Simulation summary

Formula & Symmetry & Theory & Remark & Result & lab value \\
\hline
K$_4$CdAs$_2$ & R-3m, #166 & r²SCAN & - & calculated least direct gap 1.07 eV & - \\
GaAlN$_2$ & P3m1, #156 & HSE06 & - & calculated least direct gap 4.21 eV; calculated band gap with spin-orbit coupling 4.20 eV & - \\
ZnAl$_2$S$_4$ & Fd-3m, #227 & HSE06 & - & calculated least direct gap 3.47 eV & - \\
LiGaS2 & Pna21 & HSE06 & - & calculated least direct gap 4.30 eV & band gap 4.15 eV (orthorhombic Pna21, single crystal, optical absorption) \\
B$_{3}$CsO$_{9}$Zn$_{4}$ & P2/c & HSE06 & - & calculated least direct gap 4.87 eV & - \\
ZnHfN$_2$ & Pna2$_1$, #33 & HSE06 & - & calculated least direct gap 4.29 eV; calculated band gap with spin-orbit coupling 3.67 eV & - \\
Sn2Nb2O7 & C2/m & HSE06 & - & calculated least direct gap 3.06 eV; calculated band gap with spin-orbit coupling 2.84 eV; density 5.57 g/cm³; energy above competing phases 98 meV/atom & Sn2Nb2O7 (pyrochlore, Fd-3m): band gap 2.4 eV \\
GeSb$_4$S$_7$ & P-3m1, #164 & HSE06 & - & calculated least direct gap 0.82 eV; calculated band gap with spin-orbit coupling 0.73 eV & - \\
Y$_4$Al$_4$O$_{11}$ & P1, #1 & HSE06 & - & calculated least direct gap 3.01 eV; calculated band gap with spin-orbit coupling 2.77 eV & - \\
MgHgSi$_2$P$_4$ & I-4, #82 & HSE06 & - & calculated least direct gap 2.19 eV & - \\
1T-PtS$_2$ & - & HSE06 & - & calculated least direct gap 1.68 eV; calculated band gap with spin-orbit coupling 1.42 eV & band gap 0.95 eV (layer-type structure) \\
Ba$_2$SrSc$_2$O$_6$ & I4/mmm, #139 & HSE06 & - & calculated least direct gap 4.03 eV; calculated band gap with spin-orbit coupling 4.03 eV & - \\
LaBiO3 & R3c & HSE06 & - & calculated least direct gap 4.48 eV & - \\
KCu$_4$(PO$_4$)$_3$ & P-1, #2 & r²SCAN & - & calculated least direct gap 1.32 eV & - \\
alpha-SrTa$_2$O$_6$ & - & HSE06 & - & calculated least direct gap 4.82 eV; density 7.63 g/cm³ & band gap 4.4 eV (orthorhombic) \\
Na2ZnSiS4 & I-4 & HSE06 & - & calculated least direct gap 4.43 eV; density 2.47 g/cm³; energy above competing phases 14 meV/atom & - \\
Ca$_2$Ni$_3$O$_8$ & C2/m, #12 & HSE06 & - & calculated least direct gap 2.71 eV & - \\
raspite (PbWO4) & P21/c & HSE06 & - & calculated least direct gap 3.94 eV & optical gap 3.75 eV (6 K, exciton band from reflectance with Kramers-Kronig analysis) \\
Na$_4$Ge$_2$Te$_5$ & P-1, #2 & HSE06 & - & calculated least direct gap 1.81 eV; calculated band gap with spin-orbit coupling 1.71 eV & - \\
Cs2CdS2 & Ibam & HSE06 & - & calculated least direct gap 3.44 eV & - \\
B20 RuSi & - & HSE06 & - & calculated least direct gap 0.83 eV; calculated band gap with spin-orbit coupling 0.65 eV & band gap 0.31 eV (activated resistivity), band gap 0.26 eV (electrical transport) \\
CdCN$_2$ & R-3m, #166 & HSE06 & - & calculated least direct gap 3.75 eV; calculated band gap with spin-orbit coupling 3.62 eV & - \\
CrOF & Pmmn, #59 & HSE06 & - & calculated least direct gap 4.09 eV & - \\
SnGeSe$_2$ & R3m, #160 & HSE06 & - & calculated least direct gap 0.44 eV & - \\
Sc$_2$GeTe$_4$ & C2/m, #12 & HSE06 & - & calculated least direct gap 1.27 eV; calculated band gap with spin-orbit coupling 0.69 eV & - \\
chalcopyrite CuBS$_2$ & - & HSE06 & - & calculated least direct gap 2.74 eV; density 4.06 g/cm³; energy above competing phases -47 meV/atom & band gap 3.61 eV (powder, UV-Vis diffuse reflectance) \\
TlIn$_5$S$_7$ & P2$_1$/m, #11 & HSE06 & - & calculated least direct gap 1.34 eV; calculated band gap with spin-orbit coupling 1.32 eV & - \\
stannite Cu$_2$HgGeTe$_4$ & I-42m, #121 & HSEsol & - & calculated least direct gap 0.44 eV; density 6.81 g/cm³; energy above competing phases -14 meV/atom & density 6.783 g/cm³ (stannite, 300 K, X-ray) \\
HoBiSe$_3$ & Pnma, #62 & HSE06 & 4f levels left out & calculated least direct gap 1.74 eV; calculated band gap with spin-orbit coupling 1.30 eV & - \\
Cu$_2$CdSiSeS$_3$ & Pmn2$_1$, #31 & HSE06 & - & calculated least direct gap 2.08 eV; calculated band gap with spin-orbit coupling 2.08 eV & - \\
TaSbO5 & C2/c & HSE06 & - & calculated least direct gap 4.77 eV & - \\
AgZn$_2$BO$_4$ & I-42m, #121 & HSE06 & - & calculated least direct gap 3.11 eV & - \\